## orthorhombic FeO2H [No. 62]
r2SCAN+U results
mean atomic volume: 10 Å3/atom
experimental value: volume = 8.63 Å³/atom (273 K, diffraction)